Rb3AgO2 (R-3c) by GGA-PBE (remark: doubtful) -> hole eff. mass (directional harmonic avg.) 4.445 m0
HfTi2C3 (C2/m), +1% uniaxial strain along [100] by GGA-PBE (remark: doubtful: the k-mesh, or the interpolation on it, may be too coarse) -> electronic DOS in a window of about ±0.4 eV centered on the Fermi energy 0.164 states/eV per atom
WCo2Al (Fm-3m, No. 225) by MACE-MPA-0 (machine-learned potential) -> volume 13 Å^3/atom
rock-salt LaSe (Fm-3m, No. 225) by r²SCAN -> electronic DOS in a window of about ±0.2 eV centered on the Fermi energy 0.600 states/eV per atom, mean Fermi velocity ⟨vF⟩ 6.901 10⁵ m/s, G_Hill 34.28 GPa, Hill Young's modulus EH 88.95 GPa, second-order elastic constant C11 178.6 GPa, second-order elastic constant C12 20.59 GPa
Ti3Ni3Al2 (Pm, No. 6), -1% axial strain in the [001] direction by GGA-PBE -> electronic DOS in a window of about ±0.2 eV centered on the Fermi energy 0.884 states/eV per atom
ordered GeS0.25Se0.75 (Pm, No. 6) by PBEsol0 -> calculated bandgap 2.2 eV; vs experiment: GeS0.25Se0.75 (alloy, Pnma): band gap 1.27 eV (nanostructure, diffuse reflectance)
TaNb3Co8 (P-4m2) by DFT-LDA -> ΔHf -0.3 eV/atom
ordered Cr2Ga0.5In0.5C (P-6m2, No. 187) by PET-OMat-S (machine-learned potential) -> ΔHf -0.1 eV/atom
Y2InGaO6 (P-6m2), +2% uniaxial strain along [1-100] by HSE06@PBE -> calculated direct gap Eg,dir 4.210 eV
Hg3SeTe2 (P3m1), -2.4% uniaxial strain along [0001] by optB88-vdW -> E(ε) − E(0) 2.786 meV atom⁻¹, uniaxial stress (+ tensile, − compressive) -1.051 GPa
β-quartz SiO2, +1.5% axial strain in the [1-100] direction by r²SCAN -> calculated bandgap 6.3 eV; vs experiment: unstrained SiO2 (phase not stated): band gap 9.0 eV (300 K)
monoclinic ZrO2 (P21/c), +1.6% biaxial strain in the (010) plane by MACE-MPA-0 (machine-learned potential) -> E(ε) − E(0) 5.517 meV atom⁻¹, mean biaxial stress (tension positive) 4.610 GPa